Computed values

CsInCdCl₆ (space group P312, #149)
functional: evGW0@r2SCAN
calculated minimum direct energy gap: 6.742 eV

C₆Al₂Cl₁₀N₂S₄ (space group P1̄, #2)
functional: optB88-vdW
calculated E_gap: 0.86 eV

SrMgZnSi₂ (space group P4₂/mmc, #131)
functional: DFT (PBEsol)
electronic DOS in a window of about ±0.4 eV centered on the Fermi energy: 0.331 states/eV per atom
total-energy difference E − E(ordered I4̄m2): 9.427 meV/atom

CdCu₄O₅ (space group I4/mmm, #139)
functional: SevenNet-0 (machine-learned potential)
remark: without LO-TO splitting
ω_max(Γ): 507 1/cm

Li₃VO₄ (trilithium vanadate) (space group P2/c, #13), uniaxial strain ε = -3% along [010]
functional: r2SCAN meta-GGA
calculated E_gap: 2.53 eV
experimental value: unstrained Li3VO4 (Pmn21): optical gap = 3.87 eV (single crystal, UV-visible transmission edge)

Mg2MnTeO6 (space group P1), spins parallel
functional: DFT (PBEsol)
atomic volume: 11.0 Å3/atom

NbMoRuCo (space group F4̄3m, #216), uniaxial strain ε = -1.2% along [111]
functional: PBEsol+DMFT
calculated E_gap: 0.00 eV

MgFeF₆ (space group R3̄, #148)
functional: BLYP
remark: doubtful: the average over energy may be far from the value at the Fermi level itself, and can even change the other way
electronic DOS in a window of about ±0.2 eV centered on the Fermi energy: 1.356 states/eV per atom

Fe2Ni3Ge (space group P-3m1)
functional: DFT (PBEsol)
lattice constant a: 3.971 Å
length of lattice vector c: 9.855 Å
ρ: 8.893 g/cm^3
mean nearest-neighbour (NN) spacing: 2.354 Å
minimum first-shell distance around Fe: 2.317 Å
maximum distance from Fe to its first-shell neighbors: 2.690 Å

ScPt₅ (space group P6/mmm, #191)
functional: r2SCAN meta-GGA
calculated E_gap: 0.00 eV

ordered SrTe₀.₇₅S₀.₂₅ (space group Pm3̄m, #221)
functional: r2SCAN meta-GGA
atomic volume: 35.5 Å3/atom

Cd₃BeTe₄ (space group R3m, #160)
functional: HSE06 hybrid DFT
calculated E_gap: 1.84 eV

BaLaS2Br (space group P4/nmm)
functional: r2SCAN meta-GGA
atomic volume: 30.2 Å3/atom

SrYMg4Pt2 (space group Amm2), +2% uniaxial strain along [100], other dimensions held
functional: HSE06 hybrid DFT
electronic DOS in a window of about ±0.2 eV centered on the Fermi energy: 0.445 states/eV per atom

MoTa3Co7Cu (space group P3m1)
functional: PET-OMat-S (machine-learned potential)
second-order elastic constant C44: 63.79 GPa
VRH Poisson's ratio: 0.317
vL (polycrystal): 5.173 km s⁻¹
transverse sound velocity vt of the polycrystalline aggregate: 2.679 km s⁻¹
Debye temperature (elastic): 383.5 K

ordered TaWS₃.₅Te₀.₅ (space group P3m1, #156)
functional: vdW-DF3-opt1
formation enthalpy: -0.97 eV/atom

CsCl-type ScRu
functional: WC
electronic DOS in a window of about ±0.2 eV centered on the Fermi energy: 0.957 states/eV per atom
average band velocity magnitude at EF: 5.124 10⁵ m/s
Hill shear modulus: 59.77 GPa
Young's modulus (Voigt–Reuss–Hill average): 159.5 GPa
second-order elastic constant C11: 264.1 GPa
second-order elastic constant C12: 108.2 GPa
experimental value: Young's modulus = 155 GPa (B2)

Fe2Pt2Ni3 (space group Cmmm), +1% uniaxial strain along [100]
functional: PET-OMat-S (machine-learned potential)
E(ε) − E(0): 0.816 meV/atom
σ (uniaxial, tension positive): 2.175 GPa

Ba₄BiO₆ (space group R3̄c, #167), +2.4% biaxial (101̄0) strain at constant perpendicular cell length
functional: r2SCAN meta-GGA
electronic DOS in a window of about ±0.4 eV centered on the Fermi energy: 0.235 states/eV per atom
E(ε) − E(0): 12.35 meV/atom
mean in-plane stress (negative in compression): 4.018 GPa

K₂ZnSnSe₄ (space group I4̄2m, #121)
functional: SevenNet-0 (machine-learned potential)
remark: without LO-TO splitting
ω_max(Γ): 217 1/cm

CaLuSi₂ (space group Amm2, #38)
functional: HSE06 hybrid DFT
atomic volume: 21.7 Å3/atom

CoPtNiGa (space group P4/nmm, #129)
functional: HSE06 hybrid DFT
remark: doubtful: it relaxed to a cell whose proportions differ from the given one's by over 8%
lowest zone-centre optic mode frequency (negative when imaginary): 56.36 1/cm

AgInTeS (space group I2₁2₁2₁, #24)
functional: r2SCAN meta-GGA
maximum distance from Te to its first-shell neighbors: 2.811 Å

Ba₄Zn₆TlInSn₈ (space group I4̄2m, #121)
functional: rev-vdW-DF2
calculated E_gap: 0.00 eV